DFT results

crystal  space group  system  theory  remark  calculated bandgap [eV]  measured
BaNdInO4  P21/c  -  DD-r²SCANH  4f levels left out  5.2  -
Bi1 Pd2 Te3  P-3m1, no. 164  -  r²SCAN+rVV10  -  0.0  -
orthorhombic lead zirconate  -  -  DD-RSH-CAM with spin-orbit coupling  -  4.1  -
molybdenum(III) oxide  R-3c, no. 167  -  r²SCANh  -  0.2  -
Cu1 Hf3 N1  Cmcm, no. 63  -  DFT-HSE06  -  0.0  -
MgCdTi2O6  R3  -  DFT-HSE06  -  4.9  -
F6 Ga1 Gd1  R-3, no. 148  -  DFT-HSE06  -  8.9  -
Bi2 Sn1 Sr2  Immm, no. 71  -  DFT-r2SCAN  -  0.0  -
C1 Os1 V2  P6_3/mmc, no. 194  -  DFT-r2SCAN  -  0.0  -
Al4 C4 Si1  Pnma, no. 62  -  DFT-HSE06  -  2.0  Al4 C4 Si1 (hexagonal wurtzite-type Al4 C4 Si1, P63mc): band gap = 2.5 eV (phase modulated spectroscopic ellipsometry)
In1 O6 Y3  R-3, no. 148  -  r²SCANh  -  5.1  Y1.5In0.5O3 (alloy, Ia-3): band gap = 4.7 eV (film, UV-vis transmission)
Be1 Cu16 Ge8 Hg7 S32  Cm, no. 8  -  r²SCANh  -  1.2  -
C1 Ge2 Nb4  Fd-3m, no. 227  -  DFT-r2SCAN  -  0.0  -
B24 Nb1 O48 Sc7  P1, no. 1  -  DFT-r2SCAN  -  1.0  -
Cd2 Hg2 Te5 Zn1  Cm, no. 8  -  DFT-HSE06  -  0.9  -
As2 Bi1 S4  P1, no. 1  -  r²SCAN+rVV10  -  1.4  -
Be1 N4 Si2 Zn1  Pc, no. 7  -  DD-r²SCANH with spin-orbit coupling  -  6.9  -
KAgTe  P4/nmm  -  DFT-HSE06  -  1.6  -
Ba2 Mo1 N3  P-1, no. 2  -  DFT-r2SCAN  -  0.8  -
InAlO3  P63/mmc  -  DD-RSH-CAM with spin-orbit coupling  -  5.5  -
Zn(C2H7ON4)(PO4)  P2_1/c, no. 14  -  DFT-HSE06  -  6.2  -
NiIn7Si4F24  P-42m  -  PBE0  -  2.6  -
corundum-type indium oxide  -  start: r²SCAN  GW (G0W0@r²SCAN)  -  3.1  optical gap = 3.7 eV (corundum (α))
As2 Cr1 Cu1 Se6  C2, no. 5  -  DFT-HSE06  -  1.1  -